First-principles data

Crystal & Symmetry & Case & Functional & Remark & Result & measured \\
\hline
anatase titanium dioxide(110) surface & - & 6.7 Å film & GGA-PBE & - & calculated smallest direct gap 2.209 eV & bulk TiO2 (anatase, I41/amd): smallest direct gap = 3.5 eV \\
BiFSrTe2 & - & neutral F vacancy in a sheet, 20-atom cell & r²SCAN & doubtful & work function 3.92 eV & - \\
C3Ge3Si4Sn2 & Cm & - & GGA-PBEsol & - & mean distance from Sn to its 2 nearest neighbours 2.248 Å & - \\
AlNaSi & P4/nmm & - & RPBE+D3 & - & density of states within about 0.2 eV of the Fermi level 0.128 states/eV per atom & - \\
indium nitride (InN) & - & (10-10) thin film, about 12 Å thick, with Sc for the outermost In & GGA-PBEsol & - & ionization energy 3.65 eV & - \\
Mg2S3Zn & P-3m1 & Au substitutional on Zn, 1 in 4 & LDA & doubtful & net spin moment of the cell 0.000 μB; largest spin moment on one atom 0.000 μB & - \\
hexagonal gadolinium chloride(0001) surface & - & 6.1 Å film & GGA-PBE & - & magnetic moment 1.75 μB per atom & - \\
Al6Co2Ni & P-31m & - & MEAM (force field) & doubtful: it relaxed to a cell whose proportions differ from the given one's by over 8% & bulk modulus 119 GPa & - \\
delafossite CuInO2 & R-3m & - & CHGNet 0.3.0 (machine-learned potential) & - & volume 14.1 Å³ per atom & volume = 13.60 Å³/atom (diffraction) \\
CN4Ti5 & C2/m & neutral Ti vacancy (next to 6 N), 30-atom cell & rev-vdW-DF2 & - & density of states within about 0.4 eV of the Fermi level 0.305 states/eV per atom & - \\
copper iron selenide (CuFeSe2) & P-42m & neutral Fe vacancy, 32-atom cell & GGA-PBEsol & - & density of states within about 0.4 eV of the Fermi level 0.492 states/eV per atom; spin polarisation near the Fermi level 15.85 %; net spin moment of the cell 2.4 μB; largest spin moment on one atom 2.789 μB & - \\
Al2Ga3P5(11-20) surface & R3m & 5.8 Å film & GGA-PBE & - & electron affinity 5.01 eV & - \\